Formula & Symmetry & System & measured & Functional & Remark & Result \\
\hline
monoclinic HfTiSi2 & P2_1/m & - & - & vdW-DF-C09 & - & average DOS within approximately ±0.4 eV of the Fermi level 0.365 states/eV per atom \\
tetragonal RuIrSi2 & P4/mmm & - & - & DFT-r2SCAN & - & average DOS within approximately ±0.2 eV of the Fermi level 0.594 states/eV per atom; mean magnitude of the group velocity on the Fermi surface 3.805 10⁵ m/s \\
orthorhombic In4AlSb5 & Imm2 & - & - & DFT-PBEsol & - & volume per atom 33.5 Å³/atom \\
germanane (germanium monohydride) & P-3m1 & - & - & rev-vdW-DF2 & - & m_h* (harmonic average over directions) 0.094 m₀ \\
rhombohedral silver bifluoride & R-3m & Cd atom occupying an Ag lattice site, 1 in 8 & - & DFT (LDA) & - & calculated maximum gap around the Fermi energy 0.985 eV; calculated E_gap (HOMO-LUMO) 0.000 eV \\
SnSi3C4 & P3m1 & (11-20) surface, 8.0 Å film & - & PBEsol+D3(BJ) & - & calculated smallest direct gap 0.378 eV \\
trigonal TaSi5C6 & P3m1 & P atom occupying a C lattice site (site 1 of 6), 4.17% P & - & DFT-PBEsol & doubtful: the average over energy may be far from the value at the Fermi level itself, and can even change the other way & average DOS within approximately ±0.4 eV of the Fermi level 0.174 states/eV per atom \\
orthorhombic ruthenium diboride & - & (100)-oriented surface, 4.3 Å film & bulk RuB2 (Pmmn): band gap 0 eV (a metal, no gap) & DFT-r2SCAN & - & calculated energy gap 0.00 eV \\
monoclinic In3Al2GaN6 & Cm & As atom occupying a N lattice site (site 4 of 4), 1 in 24 & - & DFT-r2SCAN & - & calculated maximum gap around the Fermi energy 0.422 eV; calculated E_gap (HOMO-LUMO) 0.422 eV \\
monoclinic tungsten(VI) oxide & P2_1/c & N atom occupying an O lattice site (site 2 of 3), 4.17% N & - & optB86b-vdW & - & net spin magnetization integrated over the cell 1 Bohr magnetons; highest spin moment of any atom 0.457 Bohr magnetons \\
MoSSe & - & neutral Se-on-S antisite in a sheet, 36-atom cell & - & DFT-PBE & - & geometric thickness (center to center of the outermost atoms) 3.428 Å; mean outward NN displacement Δr around the defect 0.008 Å; largest atomic shift in the host crystal 0.050 Å \\
W2C & P-31m & P substituting for C (site 2 of 2), 1 in 9 & - & DFT-PBE & - & average DOS within approximately ±0.4 eV of the Fermi level 0.590 states/eV per atom \\
monoclinic Ga3AsP2 & Cc & - & - & PET-MAD-S 1.6 (machine-learned potential) & - & volume per atom 21.0 Å³/atom \\
InGa3As4 & R3m & Fe substituting for Ga (site 2 of 3), 1 in 12 & - & DFT-PBE & doubtful & c lattice constant 40.70 Å \\
monoclinic MgIn2 & C2/m & (010)-oriented surface, 10.8 Å film & - & DFT-PBEsol & - & average DOS within approximately ±0.2 eV of the Fermi level 0.427 states/eV per atom \\
rhombohedral RuIrSi4 & R-3m & - & - & DFT (LDA) & - & average DOS within approximately ±0.2 eV of the Fermi level 0.544 states/eV per atom \\
In3AlO6 & R3 & - & - & DFT-PBEsol & - & calculated energy gap 1.74 eV \\
Fe2P-type dicobalt phosphide & - & - & Co2P (Pnma): formation enthalpy -188 kJ/mol (298 K) & DFT-PBE & - & formation energy per atom -0.51 eV atom⁻¹ \\
monoclinic Sc3Ga2N5 & C2/m & (001)-oriented surface, 19.7 Å film & - & DFT-PBE & doubtful: it includes the strain energy of another functional's geometry & surface energy σ 1.76 J m-2 \\
LaAlRu & Imma & neutral Ru vacancy, under +2.25% of biaxial strain in the (001) plane (on the ordered crystal's own axes), 24-atom cell, from the pure elements & - & PET-MAD-S 1.6 (machine-learned potential) & - & energy of formation 0.97 eV \\
monoclinic PtPdSe2S2 & P2_1/c & - & - & DFT (LDA) & without LO-TO splitting & highest-frequency Γ mode without LO–TO splitting 428 cm^-1 \\
monoclinic CdMg3O4 & Pm & - & - & DFT-PBEsol & - & static dielectric constant κ 6.9 \\
rhombohedral InBP2 & R3m & - & - & DFT-PBEsol & - & wavenumber of the lowest-lying optical phonon at the Brillouin zone centre (negative if imaginary) 81.84 cm^-1 \\
BiAuO3 & Ama2 & (010) surface, 19.8 Å film & - & DFT-PBE & doubtful: it includes the strain energy of another functional's geometry & surface energy σ 0.49 J m-2 \\
MgH2MoO5 & P-1 & neutral O vacancy (site 3 of 5), 36-atom cell, from the pure elements & - & RPBE & doubtful: it includes the strain energy of another functional's geometry & energy of formation 4.91 eV \\
rhombohedral Ga3Ge2 & R-3m & (10-11)-oriented surface, 10.5 Å film & - & DFT-PBE & - & surface energy σ 0.29 J m-2 \\
trigonal RuZrTiN3 & P3m1 & S atom occupying a N lattice site (next to 3 Ru and 3 Ti), 16.7% S & - & DFT-PBEsol & - & cell parameter a 3.190 Å; c lattice constant 7.697 Å; average nearest-neighbor distance at the 6-coordinate dopant site 2.690 Å; volume change per atom 11.41 % \\
TiMoSSe3 & P3m1 & Sb substituting for Se (site 1 of 3), 1 in 12 & - & DFT (LDA) & - & average DOS within approximately ±0.4 eV of the Fermi level 0.346 states/eV per atom \\
PdFe & R-3m & (11-20) surface, 6.8 Å film & - & SevenNet-0 (machine-learned potential) & - & surface energy σ 2.03 J m-2 \\
beta-HfNBr & R-3m & sheet, 3 layers & - & HSEsol & - & calculated energy gap 2.80 eV \\
KO3Br & R3m & (11-20) surface, 11.8 Å film & - & PBE+D4 & - & surface energy σ 0.23 J m-2 \\
tetragonal thallium indium diselenide & I4/mcm & (101)-oriented surface, 5.1 Å film & - & PET-MAD-S 1.6 (machine-learned potential) & - & surface energy σ 0.22 J m-2 \\